Computed values

| crystal | space group | system | expt. | theory | remark | result |
|---|---|---|---|---|---|---|
| gas-phase reaction Al(CH2CHCH2)(CH3)2 → Al(CH2CHCH)(CH3) + CH4 | - | - | - | PBE0-D3(BJ) | the same calculation in ωB97M-V missed its lab check on main-group barriers | activation enthalpy at 298 K (one step) 195.3 kJ/mol; activation entropy at 298 K and 1 bar (one step) -12 J/(mol K) |
| zinc-blende GeSi | F-43m | Si self-interstitial (Si_i), an ordered alloy, charge 0, C1 symmetry, local vibrational mode: the 3rd highest of 4, in a phonon gap | - | r2SCAN meta-GGA | - | angle of the motion from a ⟨111⟩ direction (for the defect's Si) 13 degrees |
| osmium monosilicide | Pm-3m | Si self-interstitial (Si_i) | - | PBEsol + transition-state theory with r2SCAN vibrations | the same calculation in r2SCAN missed its lab check on diffusion in compounds; the barrier is too low for transition-state theory | log10 of the defect's own diffusion coefficient in cm²/s at 300 °C -3.7 |
| amorphous SiO2 with 4.1 Si-CH3 per nm² | - | surface O atom (bonded to Si, and to In of the adsorbate; 2.3 Å below the adsorbate-free surface's top heavy atom) beside reacted InMe3 (split into C2H6In (on O) and CH3 (on Si)), coverage 0.69 per nm² | - | HSE06 ΔSCF on r2SCAN+rVV10 geometries | its lab check passed, but had no case like this; one small patch, and a learned potential made the glass; other products may be lower | core-level O 1s binding energy (from the vacuum level of the adsorbate-free surface, calibrated to one measured line) 535.40 eV; core-level O 1s binding-energy shift (relative to the substrate's own line) -1.88 eV |
| the aqueous cleavage of the Si-Si bond of Si(OH)3-SiH3 (a cluster model of silicon) by HF | - | 6 further explicit waters, etchant at 1 mol/L, associative path | - | PBE0-D3(BJ)/SMD//B3LYP-D4 | this method missed its lab check | Gibbs energy barrier at 25 °C (largest rise from the reactants or any minimum reached first) 74.5 kJ/mol; log10 of the Eyring rate per bond in s⁻¹ (25 °C, 1 mol/L of etchant) -0.3 |
| copper | Fm-3m | (111) cleavage through a layer of interstitial H, hydrogen sheet concentration 4.52/nm², equivalent to 1 in every 4 primitive planar cells, neutral supercell, split at an interlayer distance of 2.06 Å | - | r2SCAN meta-GGA | not checked against measurements | relaxed work of separation (both faces together) 2.57 J/m² |
| interstitial O in amorphous In-Ga-Zn-O with an In:Ga:Zn atomic ratio of 1:3:6 | - | at a site where it rests at charge 0 as a peroxide ion, with O bonded to Ga at 1.95 Å, Zn at 2.00 Å, Zn at 2.23 Å, and O bonded to In at 2.31 Å, In at 2.36 Å | - | HSE06 hybrid DFT | a learned potential made the glass; not checked against measurements, and a related check on crystals missed; the RPA puts such levels lower in energy; one site in one model; includes a lasting rearrangement of the glass | transition level below conduction band (0/-2) 1.21 eV |
| otherwise H-covered Si(110) | - | band of the Si-H stretch of SiH bonded to two Cl and Si (one mode per cell) at the reacting site after the step SiHCl3(g) → SiHCl2* + Cl* (at two bonded surface atoms (bare Si and bare Si)), 1.3 nm² cell | - | r2SCAN+rVV10 | the product may have lower forms | mean length of the stretching bonds 1.473 Å; Cartesian force constant between the bond's two atoms (along the bond) 17.7 eV/Å² |
| bare W(110) | - | surface W atom (bonded to 10 W, and to Cl of the adsorbate; level with the adsorbate-free surface's top heavy atom; one of 8 alike) beside reacted Si(nPr)Cl3 (split into C3H7Si (on W) and 3 × Cl (on W)), coverage 0.88 per nm² | - | PBEsol ΔSCF on r2SCAN+rVV10 geometries | its lab check passed, but had no case like this; other products may be lower | core-level W 4f7/2 binding energy (from the Fermi level, calibrated to one measured line) 31.24 eV; core-level W 4f7/2 binding-energy shift (relative to the substrate's own line) -0.15 eV |
| isolated neutral Mn–Mn diatomic system | - | most stable electronic state found, E = 0 for the dissociated atoms | - | scalar-relativistic r2SCAN | not checked against measurements | interaction energy (1.8 Å apart) 1.579 eV; interaction energy (2 Å apart) 0.775 eV; interaction energy (2.2 Å apart) 0.002 eV; interaction energy (2.4 Å apart) -0.472 eV |
| zinc-blende gallium arsenide | - | O-vacancy pair (O_As–V_Ga), q = -2 | - | r2SCAN meta-GGA | such values missed their lab check; one k-point can split like atoms by about 0.3 eV | initial-state As 3d binding-energy shift from the perfect crystal (mean over 3 atoms 3.0 Å from the defect's centre) -1.15 eV; initial-state As 3d binding-energy shift from the perfect crystal (mean over 3 atoms 4.8 Å from the defect's centre) -0.30 eV |
| gaseous HfF4(NMe3) | - | name: tetrafluoro(trimethylamine)hafnium | - | binary-encounter-Bethe (BEB) theory on Hartree-Fock orbitals with an ωB97M-V threshold | not checked against measurements; Hartree-Fock's electronic state may differ from DFT's | peak total electron-impact ionization cross section 16.1 Å²; electron energy at the peak of the ionization cross section 100 eV |
| the reaction HF* → F* + H* on Ir(111) | - | - | - | harmonic transition-state theory on RPBE//rev-vdW-DF2 | - | log10 of the forward rate constant in s⁻¹ (200 °C) 4.2; log10 of the forward rate constant in s⁻¹ (300 °C) 5.4; log10 of the forward rate constant in s⁻¹ (400 °C) 6.2; log10 of the backward rate constant in s⁻¹ (300 °C, per site at unit coverages) 7.9; log10 of the reaction probability per collision from the gas (300 °C) -7.9 |
| aqueous oxidation of the Si-H bond of Si(OSiH3)3-H (a cluster model of silicon's native oxide) by H2O2 with HF | - | stepwise oxidation by 1 molar preassociated etchant with 3 added explicit waters | - | LC-ωPBE-D3(BJ)/SMD//B3LYP-D4 | this method missed its lab check; the change with temperature is unreliable | log10 of the Eyring rate per bond in s⁻¹ (80 °C, 1 mol/L of preassociated etchant) -10.0 |
| W(CO)4⁺ + PF3 dissociation channel of isolated W(CO)4(PF3)⁺ | - | - | - | ωB97M-V//ωB97X-D3(BJ) | not checked against measurements; far from the other functionals | dissociation energy at 0 K 1.63 eV |
| IGZO | P2/m | Ga-site Mn (Mn_Ga), Ga and Zn ordered in rows, charge 0, spin 2, about Cs symmetry, nucleus: In with 6 O at 2.14 to 2.25 Å, 3.63 Å from the atom with the most spin, mean of 2 alike | - | HSE06 hybrid DFT | the isotropic part lacks core polarization | isotropic ¹¹⁵In hyperfine coupling a 9.49 MHz; axial ¹¹⁵In hyperfine coupling b (A∥ = a + 2b) 0.73 MHz |
| indium gallium oxide (amorphous, 3 In per 1 Ga) | - | O atom (bonded to 3 In at 2.05 to 2.08 Å), pristine structure from quench run 3 | - | r2SCAN with semicore states | such values missed their lab check; a learned potential made the glass | quadrupole coupling C_Q of ¹⁷O 5.15 MHz |
| dissociative electron ionisation of an isolated RuCl(CO) molecule into RuCl⁺, neutral CO and 2 outgoing electrons | - | - | - | B2GP-PLYP-D3(BJ)//ωB97X-D3(BJ) | not checked against measurements; a ground state's spin is unsure | thermochemical threshold energy at 0 K 10.13 eV |
| Pca2_1 Hf0.5Zr0.5O2 (011) slab in vacuum (8 cation layers) | - | polar along c, Hf and Zr ordered in alternate layers, positive face carrying 2 extra OH⁻ and negative face 2 extra H⁺ per 37 Å² | - | one-shot HSE06 on r2SCAN+rVV10 orbitals and geometries | not checked against measurements; includes the effect of the field from its faces' net charge | excess energy per surface area (mean of both faces, relative to the crystal and free H2O at 0 K) 1.063 J/m²; energy relative to the bulk monoclinic (P21/c) phase and free H2O at 0 K 377.0 meV per cation |
| In(CH3)3 + SiH2Cl2 → InH(CH3)2 + SiHCl2CH3 ligand-exchange transition state in the gas phase | - | via the spin-singlet route | - | ωB97X-D3(BJ) | - | In-C distance (breaking bond) 2.61 Å; In-C Mayer bond order (breaking bond) 0.23; Si-H distance (breaking bond) 1.63 Å; Si-H Mayer bond order (breaking bond) 0.55; In-H distance (forming bond) 1.89 Å; In-H Mayer bond order (forming bond) 0.37 |
| BCaNi4 | P6/mmm | - | a = 5.066, c = 6.844 Å (diffraction) | r2SCAN meta-GGA | - | lattice constant a 4.995 Å; lattice constant c 6.774 Å |
| Os_Mo defect in a free-standing 2H-MoSe2 monolayer | - | - | - | HSE06 hybrid DFT | a charge is only barely stable; such values missed their lab check | transition level above valence band (+2/+1) 0.05 eV; transition level below conduction band (+2/+1) 1.93 eV; transition level relative to the vacuum level (+2/+1) -5.67 eV |
| gas-phase reaction B(NEtMe)3 → B(NHMe)(NEtMe)2 + C2H4 | - | - | - | transition-state theory on PBE0-D3(BJ) | not checked against measurements | log10 of the high-pressure rate constant in s⁻¹ (200 °C) -18.4; log10 of the high-pressure rate constant in s⁻¹ (300 °C) -12.8; log10 of the high-pressure rate constant in s⁻¹ (400 °C) -8.8 |
| bare Al(111) surface | - | etch step NF3(g) → F (on 1 Al) + NF2 (on 2 Al) (NF3 breaking its N-F bond), simulation cell with a 1.10 nm² cross-section parallel to the surface | - | transition-state theory on RPBE//r2SCAN+rVV10 | not checked against measurements | log10 of the rate of crossing the barrier in s⁻¹ (from the gas at 1 Torr, per free site, 25 °C) 0.6; log10 of the rate of crossing the barrier in s⁻¹ (from the gas at 1 Torr, per free site, 250 °C) 1.9; log10 of the rate of crossing the barrier in s⁻¹ (from the gas at 1 Torr, per free site, 600 °C) 2.8 |